Simulation summary

Cr1 I6 V2 [C2/m] was studied in r2SCAN+rVV10 (remark: the magnetic order is undecided), where its net moment equals 0.0 μB per atom.

Fe1 K1 Mn1 Se2 [Pmn21] was studied in r2SCAN (remark: the magnetic order is undecided), where its net moment equals 0.0 μB per atom.

When NdSb (Fm-3m) is measured, the saturation moment per atom is 1.405 μB (single crystal, in a saturating field, 1.8 K, high-field magnetization). NdSb [Fm-3m] was studied in r2SCAN+rVV10 (remark: 4f moments left out), where its net moment equals 0.0 μB per atom.

Within PBE, Th2S3-type Ti2O3 [Pnma] is found to have a net moment of 0.0 μB per atom.

Within rev-vdW-DF2, sodium lutetium sulfide (NaLuS2) [R-3m] is found to have a net moment of 0.0 μB per atom.

Fe1 O3 Ra1 [R-3m] was studied in r2SCAN+U (remark: the magnetic order is undecided), where its net moment equals 0.4 μB per atom.

Within r2SCAN, ScNiSi2 [Pnma] is found to have a net moment of 0.0 μB per atom.

Within r2SCAN, Ca5Al2S8 [P-4] is found to have a net moment of 0.0 μB per atom.

Ba4 Mn3 O10 [Cmce] was studied in r2SCAN, where its net moment equals 0.0 μB per atom.

Within r2SCAN, Ba1 Fe2 Se2 Te1 [Pm] is found to have a net moment of 0.0 μB per atom.

Within PBE, Cu1 O1 Rb1 [Cmcm] is found to have a net moment of 0.0 μB per atom.

Within r2SCAN+U, CoWO4·H2O [P-1] is found to have a net moment of 0.0 μB per atom.

Lu1 O3 Tm1 [R32] was studied in r2SCAN (remark: 4f moments left out), where its net moment equals 0.0 μB per atom.

Be3 Ge1 V2 [P63/mmc] was studied in r2SCAN, where its net moment equals 0.0 μB per atom.

C8 Na1 [P6/mmm] was studied in r2SCAN+rVV10, where its net moment equals 0.0 μB per atom.

Within r2SCAN, Ir2 Se2 Te2 Zn1 [I41md] is found to have a net moment of 0.0 μB per atom.

Be2 F6 K1 Na1 [C2/c] was studied in r2SCAN, where its net moment equals 0.0 μB per atom.

Experiment gives LiCoPO4 (olivine, orthorhombic, Pnma) a saturation moment per atom of 0.5143 μB (along b, pulsed-field magnetization). LiCoPO4 [Imma] was studied in r2SCAN+U, where its net moment equals 0.0 μB per atom.

Within PBE, Hf1 Pt1 Rh1 Sc1 [F-43m] is found to have a net moment of 0.0 μB per atom.

Within r2SCAN+rVV10, F12 P2 Ra1 [P-3m1] is found to have a net moment of 0.0 μB per atom.

Within r2SCAN, Cu1 F7 Sb1 [Imma] is found to have a net moment of 0.0 μB per atom.

Be1 N2 Ti1 [Pna21] was studied in PBE, where its net moment equals 0.0 μB per atom.

Within r2SCAN, Al1 Mg1 Ni1 Sc1 [Cmc21] is found to have a net moment of 0.0 μB per atom.

Within PBE, Cs2 Te3 Ti1 [Cmcm] is found to have a net moment of 0.0 μB per atom.

Within PBE, Fe1 Li1 S2 [I-42d] is found to have a net moment of 0.0 μB per atom.

EuNiAl4 [Cmcm] was studied in r2SCAN, where its net moment equals 0.0 μB per atom.

Within PBE, Ca2 Ir2 Si1 [C2/c] is found to have a net moment of 0.0 μB per atom.

Np3Ni4Ge4 [Immm] was studied in r2SCAN (remark: the magnetic order is undecided), where its net moment equals 1.1 μB per atom.

Within HSE06, Cs1 Hf1 O3 Tl1 [P4/nmm] is found to have a net moment of 0.0 μB per atom.

Cs3 F5 Fe1 [C2/m] was studied in r2SCAN+U, where its net moment equals 0.0 μB per atom.

Within r2SCAN+D4, Br3 H4 N1 Si1 [R3c] is found to have a net moment of 0.0 μB per atom.

Gd1 Si1 Zn1 [P63/mmc] was studied in r2SCAN, where its net moment equals 2.5 μB per atom.